Simulation summary

LiNbO3-type magnesium metasilicate by r²SCAN+rVV10 -> hole conductivity effective mass (directional harmonic mean) 1.775 mₑ, Voigt–Reuss–Hill shear modulus 158.2 GPa, E_VRH 391.4 GPa, second-order elastic constant C11 505.2 GPa, second-order elastic constant C12 167.6 GPa [measured: MgSiO3 (perovskite (GdFeO3 type), Pnma): shear modulus 184.2 GPa (Hill average); MgSiO3 (phase not stated): Young's modulus 90 GPa (ceramic)]
orthorhombic intermetallic SrBi2 in Cmcm by BLYP -> mean atomic volume 37 Å3/atom
Se in P3121 by PBE+D3(BJ) (remark: without LO-TO splitting) -> highest phonon wavenumber at q = 0 (without LO–TO splitting) 203 cm⁻¹ [measured: highest zone-centre phonon 237 cm⁻¹ (trigonal, A1 mode, Raman scattering)]
orthorhombic gadolinium molybdenum silicide Gd2Mo4Si5 in Ibam by PBE+U -> net spin moment 1.3 μ_B/atom
trigonal gallium aluminum arsenide Ga3AlAs4 in P3m1, +1.5% [0001] uniaxial strain by GFN1-xTB (tight binding) -> minimum optical phonon frequency ω_min at the Γ point (imaginary modes negative) 39.58 cm⁻¹
rhombohedral gallium aluminum oxide GaAl3O6 in R3 by DFT (PBEsol) -> calculated band gap 4.8 eV [measured: GaAl3O6 (alloy, R-3c): band gap 7.88 eV (film, XPS energy-loss onset)]
C15 Ir2Sr by DFT (PBE) -> minimum optical phonon frequency ω_min at the Γ point (imaginary modes negative) -31.94 cm⁻¹
tetragonal Bi2O2Te (bismuth oxytelluride) in I4/mmm, at the lattice parameters of Bi2O2Se by MACE-MPA-0 (machine-learned potential) -> incompressibility 116 GPa
orthorhombic AgAuSb2 in Cmmm, 4.5 GPa by DFT-LDA -> a-axis length 3.052 angstrom, b-axis length 5.473 angstrom, unit-cell parameter c 9.816 angstrom, mass per unit volume 11.11 g/cm³, average nearest-neighbor distance ⟨d_NN⟩ 2.886 angstrom, distance from gold to the closest atom in its first coordination shell 2.883 angstrom
orthorhombic hafnium tantalum silicide HfTa3Si4 in Pmm2 by rev-vdW-DF2 (remark: doubtful: it includes the strain energy of another functional's geometry) -> formation energy per atom -0.3 eV per atom
tetragonal Sr2SnO4 (distrontium stannate) in I4/mmm, at the lattice parameters of Sr2TiO4 by rigid-ion Morse (force field) -> minimum optical phonon frequency ω_min at the Γ point (imaginary modes negative) 105.3 cm⁻¹
PdNi3Si4 in Pm by GFN1-xTB (tight binding) (remark: doubtful: it relaxed to a cell whose proportions differ from the given one's by over 8%) -> mean atomic volume 14 Å3/atom
AlB3N4 in Pmm2, at 4 GPa by PBE+D3(BJ) -> mean atomic volume 9 Å3/atom
monoclinic GeO8Si2Sn in C2, (100) plane strained biaxially by -2.4% by SCAN -> calculated minimum direct band gap 3.800 eV
orthorhombic Hf3O8Si in Cmmm by DFT (r2SCAN) (remark: doubtful: it includes the strain energy of another functional's geometry) -> formation energy per atom -3.5 eV per atom
trigonal tantalum tungsten vanadium carbide Ta4WVC6 in P3m1, (0001) plane strained biaxially by -1.2% by rev-vdW-DF2 -> mean atomic volume 10 Å3/atom